Calculated properties

Q: What does WC give for A15 V3Sn in Pm-3n?
A: The N(E) within ~0.2 eV of EF is 1.464 states/eV per atom.

Q: What does DFT (PBEsol) give for ordered ZnS₀.₅Se₀.₅ in P3m1 (biaxially strained by +0.8% in the (0001) plane) (remark: without LO-TO splitting)?
A: The ω_max(Γ) is 301 1/cm.

Q: What does r2SCAN meta-GGA give for α-GeTe (under 2 GPa pressure)?
A: The lattice parameter a is 4.148 Å, the c lattice constant is 10.64 Å, the crystal density is 6.292 g cm⁻³, the ⟨dNN⟩ is 2.802 Å, the shortest Te–neighbor distance in the first coordination shell is 2.802 Å and the maximum first-shell Te–neighbour separation r_max is 3.180 Å.
In experiments on GeTe (rhombohedral, R3m) at ambient pressure, a = 4.156, c = 10.663 Å and the density is 6.19 g/cm³.

Task: estimate the PET-OMAD-S (machine-learned potential) result for ordered CuI₀.₅Br₀.₅ in P4̄m2.
Answer: volume per atom 24.1 Å3/atom

Task: estimate the PET-OMAD-S (machine-learned potential) result for defect chalcopyrite ZnGa₂Se₄.
Answer: Hill-averaged shear modulus GH 26.93 GPa, isotropic Young's modulus in the Voigt–Reuss–Hill (VRH) scheme 66.19 GPa, elastic stiffness constant C11 60.40 GPa, elastic stiffness constant C12 27.40 GPa, elastic stiffness constant C13 30.60 GPa and elastic stiffness constant C33 70.04 GPa

Q: What does MS2 give for cuprite Cu₂O ((001) biaxial strain, ε∥ = +1%, ε⊥ = 0)?
A: The hole eff. mass (directional harmonic avg.) is 0.347 m_e.
When unstrained Cu2O (cuprite, Pn-3m) is measured, the hole mass is 0.575 m_e (time-resolved cyclotron resonance).

Q: What does LAK give for the cadmium zirconium oxide CdZrO₃ in R3̄ (remark: doubtful: it includes the strain energy of another functional's geometry)?
A: The E_f is -2.83 eV per atom.

Q: What does DFT (PBEsol) give for the barium aluminum germanide BaAlGe in P6̄m2?
A: The E_f is -0.51 eV per atom.

Q: What does r2SCAN meta-GGA give for the hafnium tungsten titanium carbide HfWTiC₃ in P3m1?
A: The E_f is -0.72 eV per atom.

Task: estimate the DFT (PBEsol) result for ordered In₀.₅Ga₀.₅N in R3m (under uniaxial strain of +2.4% in the [0001] direction) (remark: doubtful: the gap is so narrow that the bands may be crossed or inverted).
Answer: calculated bandgap 0.04 eV
When In0.5Ga0.5N (alloy, wurtzite, P63mc) is measured, the band gap is 1.75 eV (film, 295 K, optical absorption).

Q: What does HSE06 hybrid DFT give for NaCl-type CaSe (biaxially strained by +1.2% in the (001) plane)?
A: The calculated bandgap is 3.06 eV.
Experiment gives unstrained CaSe (Fm-3m) a band gap of 3.85 eV.

Q: What does DFT (PBEsol) give for cubic SiP₂ (remark: without LO-TO splitting)?
A: The ω_max(Γ) is 475 1/cm.
In the lab, SiP2 (Pa-3) shows a highest zone-centre phonon of 485 cm⁻¹ (Raman scattering).